First-principles data

Task: estimate the r²SCAN result for LiCoN (Pmma, #51).
Answer: volume per atom 10.7 Å3/atom

Task: estimate the r²SCAN result for CNGS (Ca3Ga3NbSi2O14).
Answer: volume per atom 12.3 Å3/atom

Task: estimate the r²SCAN result for BaSrNdSbO6 (F-43m, #216).
Answer: volume per atom 15.6 Å3/atom

Q: What does r²SCAN give for BaSb2O6 (P-31m, #162)?
A: The volume per atom is 15.8 Å3/atom.
When BaSb2O6 (P-31m) is measured, the volume is 15.59 Å³/atom (294 K, diffraction).

Task: estimate the r2SCAN+rVV10 result for IrNb9S20 (P-1, #2).
Answer: volume per atom 19.6 Å3/atom

Task: estimate the r2SCAN+D4 result for Sb2Se2S (Pnma, #62).
Answer: volume per atom 27.5 Å3/atom

Q: What does r2SCAN+rVV10 give for rock-salt ThGe?
A: The volume per atom is 28.0 Å3/atom.
In the lab, it shows a volume of 27.63 Å³/atom (diffraction).

Task: estimate the r²SCAN result for Sc11Ta3O24 (P1, #1).
Answer: volume per atom 11.4 Å3/atom

Q: What does r2SCAN+rVV10 give for TiO (P-62m)?
A: The volume per atom is 10.2 Å3/atom.
When TiO (Fm-3m) is measured, the volume is 9.89 Å³/atom (diffraction).

Task: estimate the r2SCAN+rVV10 result for La5PS4 (I4/mmm, #139).
Answer: volume per atom 25.7 Å3/atom

Task: estimate the r²SCAN result for HfMn3 (P3m1).
Answer: volume per atom 15.6 Å3/atom

Q: What does r2SCAN+rVV10 give for AgGe2Te3 (Immm, #71)?
A: The volume per atom is 25.2 Å3/atom.

Q: What does r²SCAN give for Rh3Te2 (Cmcm, #63)?
A: The volume per atom is 18.0 Å3/atom.
As measured, Rh3Te2 (Cmcm) has a volume of 17.70 Å³/atom (diffraction).

Q: What does r2SCAN+rVV10 give for Nd2CuTe4 (P21, #4)?
A: The volume per atom is 29.1 Å3/atom.

Task: estimate the r²SCAN result for ZnGaAlO4 (Imma, #74).
Answer: volume per atom 9.9 Å3/atom

Task: estimate the r2SCAN+rVV10 result for AuGeI5 (C2/c, #15).
Answer: volume per atom 42.7 Å3/atom